DFT results

With optB86b-vdW, we obtain for tetragonal Ba1 Ca1 O6 Ti2 (I4mm) (using the BaSrTi₂O₆ cell parameters) a me* of 0.70 m_e. With PET-OMAD-S (machine-learned potential), we obtain for tetragonal Pb2 Zn1 (I4/mcm) an arithmetic mean of the Voigt and Reuss shear moduli of 11.72 GPa, a Hill Young's modulus EH of 32.52 GPa, an elastic stiffness coefficient c11 of 60.41 GPa, an elastic stiffness coefficient c12 of 41.96 GPa, an elastic stiffness coefficient c13 of 42.23 GPa and an elastic stiffness coefficient c33 of 57.42 GPa. With LDA, we obtain for Pb2SSe (Amm2) (remark: without LO-TO splitting) a highest Γ-point phonon frequency of 204 cm^-1. With WC, we obtain for orthorhombic C2 Mo1 V1 (Pmma) (remark: doubtful: it includes the strain energy of another functional's geometry) an E_form of -0.11 eV/atom. Calculations on MgSn2Cd2S5 (Imm2) (+1.6% biaxial strain in the (010) plane) with LDA yield an average volume per atom of 21.0 Å3/atom. With PBE, we obtain for rhombohedral Bi1 Na1 O2 (R3̄m) an E_form of -1.28 eV/atom. With PBEsol, we obtain for Rb2TaNbO6 (Pmm2) (remark: doubtful) a me* of 0.49 m_e. With PBEsol, we obtain for rhombohedral Cd1 Te2 Zn1 (R3m) a theoretical minimum direct energy gap of 0.743 eV. With SCAN, we obtain for tetragonal Al5 V2 (P4/mbm) a density of states within about 0.4 eV of the Fermi energy of 0.542 states/eV per atom. Calculations on a 2D form of S2 Zr1 with PBE yield an E_vac − E_CBM of 5.38 eV. With PET-MAD-S 1.6 (machine-learned potential), we obtain for tetragonal Al1 O6 Sr2 Ta1 (P4/mmm) (-2% (001) biaxial strain) an average volume per atom of 11.7 Å3/atom. Calculations on rhombohedral O1 Zn1 (R3̄m) (using the NiO cell parameters) with CHGNet 0.3.0 (machine-learned potential) yield a bulk modulus B of 253 GPa. In the lab, unstrained O1 Zn1 (wurtzite, P63mc) shows a bulk modulus of 142.4 GPa. With PBE+D3(BJ), we obtain for CdI2-type HfSe₂ ((0001)-plane biaxial strain: +3%, cell clamped out of plane) a me* of 0.53 m_e. With EAM (force field), we obtain for PtAgPb (Imma) (remark: doubtful: it relaxed to a cell whose proportions differ from the given one's by over 8%) a wavenumber of the lowest-lying optical phonon at the Brillouin zone centre (negative if imaginary) of 17.53 cm^-1. Calculations on WMnZnAl9 (P-6m2) with revPBE yield a net magnetic moment μ of 0.11 μB per atom. With CHGNet 0.3.0 (machine-learned potential), we obtain for Li2ZnCdP2 (P-4m2) (+2% uniaxial strain along [100]) an energy difference ΔE with respect to the unstrained lattice of 0.827 meV atom⁻¹ and a tension-positive uniaxial stress of 0.789 GPa. Calculations on zinc-blende CdSe (ε_[110] = -1%, uniaxial) with r2SCAN yield a theoretical band gap of 1.11 eV. In experiments on unstrained CdSe (sphalerite, F-43m), the band gap is 1.7 eV (300 K, direct). Calculations on cubic Co1 Mg1 O8 Ti4 (F4̄3m) with AM05 (remark: doubtful: it includes the strain energy of another functional's geometry) yield an E_form of -2.64 eV/atom. With PET-OMat-S (machine-learned potential), we obtain for monoclinic B8 Cr1 Mo1 (C2/m) an average volume per atom of 8.0 Å3/atom. With PBE, we obtain for monoclinic Mo1 Si4 Zr3 (Pm) an average volume per atom of 16.8 Å3/atom. Calculations on tetragonal Hf1 Se4 Ti1 (P4̄m2) with PBEsol yield an average volume per atom of 21.8 Å3/atom. With rev-vdW-DF2, we obtain for hexagonal Mo1 Te4 W1 (P6̄m2) (-1.6% (0001) biaxial strain) (remark: doubtful) an energy difference ΔE with respect to the unstrained lattice of 6.650 meV atom⁻¹. Calculations on orthorhombic O5 Ta2 (Pmmn) with r2SCAN yield a relative energy vs. the Cm polymorph of -44.01 meV atom⁻¹. With HSE06, we obtain for GeBi2Te4 (R-3m) (-1% biaxial strain in the (0001) plane) a theoretical minimum direct energy gap of 0.987 eV. Experiment gives unstrained GeBi2Te4 (R-3m) a band gap of 0.2 eV.